QSGW predicts that the bismuth copper palladium sulfide BiCuPdS₃ [P2₁2₁2₁] has a computed band-gap energy of 1.3 eV.
HSEsol gives K2NiF4-type Sr₂VO₄ a computed band-gap energy of 2.2 eV. In experiments on Sr2VO4 (I4/mmm), the band gap is 0.2 eV (film, optical conductivity).
HSE06 gives the hafnium tin oxide Hf₃SnO₈ [P1̄] a computed band-gap energy of 5.5 eV.
HSE06 predicts that Ru₂VIn intermetallic [Fm3̄m] (remark: without spin-orbit coupling) has a computed band-gap energy of 0.2 eV.
r2SCAN predicts that the yttrium oxide YO [R3̄m] has a computed band-gap energy of 0.0 eV.
HSE06 gives hexagonal Na3P [P63/mmc] a computed band-gap energy of 1.1 eV.
DD-r2SCANH with spin-orbit coupling predicts that BaSiO₃ [C2/c] has a computed band-gap energy of 8.3 eV.
HSE06 predicts that double perovskite Sr₂EuSbO₆ has a computed band-gap energy of 3.6 eV.
r2SCAN gives Ta₅Ni₈ intermetallic [R3̄m] a computed band-gap energy of 0.0 eV.
G0W0 with spin-orbit coupling predicts that K₂Cd(SeO₄)₂·2H₂O [P1̄] has a computed band-gap energy of 6.6 eV.
HSE06 predicts that the sodium silver oxide NaAgO [I4/mmm] has a computed band-gap energy of 2.4 eV.
HSE06 gives the lead zirconium oxide PbZrO₃ [Amm2] a computed band-gap energy of 3.7 eV.
vdW-DF-cx predicts that the platinum telluride PtTe [R3̄m] has a computed band-gap energy of 0.0 eV. In the lab, PtTe (R-3m) shows a band gap of 0 eV (a metal, no gap).
G0W0 with spin-orbit coupling predicts that the cadmium zinc telluride CdZn₂Te₃ [Cc] has a computed band-gap energy of 2.0 eV.
HSE06 predicts that the scandium zinc nitride Sc₂ZnN [Cmcm] has a computed band-gap energy of 0.0 eV.
r2SCAN gives the nickel zinc antimonide Ni₂ZnSb [Fm3̄m] a computed band-gap energy of 0.0 eV.
TASK predicts that the magnesium vanadium nitride Mg₂VN₃ [Cmc2₁] has a computed band-gap energy of 2.5 eV.
HSE06 gives the bismuth selenide Bi₂Se₃ [C2/m] a computed band-gap energy of 0.8 eV. When Bi2Se3 (tetradymite, R-3m) is measured, the band gap is 0.27 eV (298 K).
HSE06 gives Nd₂Ti₂O₅Se₂ [I4/mmm] (remark: 4f levels left out) a computed band-gap energy of 1.3 eV.
r2SCAN gives the europium manganese boride EuMn₂B₆ [Immm] a computed band-gap energy of 0.0 eV.
HSE06 gives the rubidium strontium niobium oxide RbSr₂Nb₃O₁₀ [P4/mmm] a computed band-gap energy of 2.9 eV.
HSE06 gives Ga3SiCN3 [Pm] a computed band-gap energy of 3.9 eV.
HSE06 predicts that SiC₆As₂H₁₈Cl₄ [P2₁/c] has a computed band-gap energy of 5.2 eV.
r2SCAN predicts that Ta₂MnOs intermetallic [Fm3̄m] has a computed band-gap energy of 0.0 eV.